| formula | symmetry | functional | polycrystalline longitudinal sound velocity [km s⁻¹] | polycrystalline shear wave velocity vs [km s⁻¹] | Debye characteristic temperature from elastic data [K] | lab value |
|---|---|---|---|---|---|---|
| tetragonal zircon BiVO4 | I41/amd, tetragonal | r2SCAN, from the elastic constants | 5.29 | 2.46 | 327 | - |
| Sc3MoN4 | I-43m | r2SCAN, from the elastic constants | 9.23 | 5.60 | 831 | - |
| K2S3 | Cmc21, orthorhombic | r2SCAN, from the elastic constants | 3.95 | 2.24 | 245 | - |
| rock-salt CaO | Fm-3m | r2SCAN, from the elastic constants | 8.19 | 4.93 | 677 | longitudinal speed of sound 8.12 km/s (298 K), transverse speed of sound 4.92 km/s (298 K), Debye temperature 674.9 K (rock salt, 298 K, from elastic constants, Hill average, pulse ultrasonics) |
| KLuZnTe3 | Cmcm, orthorhombic | r2SCAN, from the elastic constants | 2.49 | 1.30 | 122 | - |
| La4Ga6O15 | Ima2, orthorhombic | r2SCAN, from the elastic constants | 5.77 | 2.92 | 407 | - |
| Ni2FeSbO6 | R3, rhombohedral | r2SCAN, from the elastic constants | 7.13 | 3.76 | 573 | - |
| Sc2O2S | P63/mmc, hexagonal | r2SCAN, from the elastic constants | 8.14 | 4.45 | 620 | - |
| LuYO2(O2) | Cm, monoclinic | r2SCAN, from the elastic constants | 5.94 | 3.07 | 436 | - |
| BaTi(PO4)2 | C2/c, monoclinic | r2SCAN, from the elastic constants | 5.77 | 3.39 | 453 | - |
| Gd2HgO4 | P-3m1, trigonal | r2SCAN, from the elastic constants | 4.11 | 1.48 | 163 | - |
| double perovskite Sr2CuTeO6 | - | r2SCAN+U, from the elastic constants | 5.83 | 3.01 | 427 | Debye temperature 381 K (polycrystal, calorimetric, T^3 term of the heat capacity below 10 K) |